Zr2Ni3Si [P6_3/mmc] | PBEsol | shear modulus: 90 GPa | Young's modulus (Y): 232 GPa
Al7BN8 [Cm], interstitial Be | r²SCAN, against HSE06's band edges | donor energy level below the bottom of the conduction band: 0.85 eV | acceptor level above the VBM: 4.92 eV | depth of the deepest CTL from the closest band edge: 1.87 eV
CaIrGa [Pnma], (101) surface | the study of adsorption in HSE06+D4 (starting from r²SCAN's structures) | HSE06-D4 Ead of O: -0.78 eV | HSE06-D4 Ead of C: 2.15 eV | ΔE_C* − ΔE_O* at the HSE06-D4 level: 2.93 eV
pyrochlore Bi2Ir2O7 | PBEsol | ΔHf: -1.08 eV atom⁻¹
VO2(B) [C2/m] | r²SCANh | computed min. direct gap: 0.85 eV | mass density: 4.08 g cm⁻³ | E_hull (compound itself excluded from the hull): 7 meV per atom [measured: density 4.05 g/cm³ (VO2(B))]
SmBiTe3 [R3m] | r²SCAN+rVV10 (remark: 4f moments left out) | net magnetic moment μ: 0.00 μB per atom
In2SnS [I-42d], Ga in an interstitial position | the study of a defect (r²SCAN+rVV10, against HSE06's band edges) | defect formation energy E_f (EF at midgap, most favorable chemical potentials): 1.01 eV | ΔEf of the interstitial (EF at mid-gap, μ of the pure element): 0.93 eV
ZrSi15S32 [I-4] | B3LYP | computed bandgap energy: 3.72 eV
Na3Pd [Fm-3m], (210) surface plane | r2SCAN | workfunction: 2.65 eV
rhombohedral BiFeO3 [R3c] | r²SCAN+U+rVV10 | shear modulus: 50 GPa | Young's modulus (Y): 132 GPa
Zr3AlO [Cmcm] | r²SCAN+rVV10 | elongation of the Wulff shape: 1.07 | equilibrium morphology flatness: 1.06 | Wulff area ratio A_{hkl}/A_total for the dominant form: 25 % | average surface energy of the equilibrium crystal shape: 2.001 J m⁻² | formation energy at a particle size of 5 nm: -1.175 eV atom⁻¹ | sphericity of the equilibrium crystal shape: 0.95
ordered ZnTe0.5S0.5 [Cm] | r²SCAN+rVV10 | computed bandgap energy: 1.61 eV [measured: ZnTe0.5S0.5 (alloy): band gap 2.36 eV]
ordered Ag2CdGe0.25Si0.75S4 [I-4m2] | r²SCANh | ΔHf: -0.56 eV atom⁻¹
viitaniemiite (NaCaAl(PO4)(OH)F2) | r2SCAN | bulk modulus: 69 GPa
CaHf3N4 [Pm-3m] | r2SCAN | ΔHf: -1.78 eV atom⁻¹
Ti2MoIr [Fm-3m], (211) surface plane | r2SCAN | specific surface energy: 2.85 J m⁻²
Li2MgGe [F-43m], (110) surface plane | r²SCAN+rVV10 | ionization energy: 3.79 eV
BaMg2P2 [P-3m1], (20-21) surface plane | r²SCAN+rVV10 | specific surface energy: 0.80 J m⁻²
ordered In0.25Al0.75Sb [P-43m], Co replacing Al | r²SCAN+rVV10, against HSE06's band edges | depth of the deepest CTL from the closest band edge: 0.16 eV
chalcopyrite ZnSiAs2 [I-42d] | an optimally tuned hybrid with spin-orbit coupling | computed bandgap energy: 1.79 eV [measured: band gap 1.7 eV]
huebnerite MnWO4 | HSE06 | computed min. direct gap: 3.63 eV | mass density: 7.23 g cm⁻³ | E_hull (compound itself excluded from the hull): -82 meV per atom [measured: density 7.2 g/cm³]
monoclinic GaTe, H in an interstitial position | the study of a defect (r²SCAN+rVV10, against HSE06's band edges) | defect formation energy E_f (EF at midgap, most favorable chemical potentials): 1.67 eV
La5Ge3N [Pnma] | r²SCAN+rVV10 | V/N: 26.2 A^3/atom
ZrPd6Tl [P4/mmm] | r2SCAN | mass density: 11.89 g cm⁻³ | E_hull (compound itself excluded from the hull): -17 meV per atom | energy of cohesion: 4.63 eV atom⁻¹ | DOS at the Fermi level: 0.18 per eV per atom
Ce3SbAs2 [Immm] | r²SCAN+rVV10 | mass density: 6.46 g cm⁻³ | E_hull (compound itself excluded from the hull): 27 meV per atom | energy of cohesion: 5.23 eV atom⁻¹ | DOS at the Fermi level: 0.75 per eV per atom
MoIr5 [Cmmm] | r2SCAN | net magnetic moment μ: 0.00 μB per atom
Hf3Ni4Ge4 [Immm] | r2SCAN | mean formation energy of a set of vacancies: 1.36 eV
Fe3Pt4 [I4/mmm] | r2SCAN | bulk modulus: 219 GPa
Zr4MnBi2 [I4/mcm] | r2SCAN | specific surface energy of the easiest face in its most favourable termination: 0.77 J m⁻² | work function Φ for the most stable facet and termination: 4.85 eV
TaMo2 [I4/mmm], (110) surface plane | r²SCAN+rVV10 | workfunction: 4.69 eV
GdDyC4 [Cmmm] | PBEsol | bulk modulus: 122 GPa
Hf3CN2 [Immm] | r2SCAN | phonon-limited resistivity at 300 K along the most conductive direction (r2SCAN): 11.05 μΩ cm | maximum-to-minimum directional resistivity ratio from the r²SCAN functional: 1.39 | electrical resistivity due to phonon scattering at 77 K, calculated with Ziman's formula and the r2SCAN functional: 1.34 μΩ cm | phonon-limited temperature coefficient of resistivity α (r2SCAN, 300 K): 0.442 % per K | Drude relaxation time at 300 K (r2SCAN): 7.6 fs | r2SCAN plasma frequency: 7.19 eV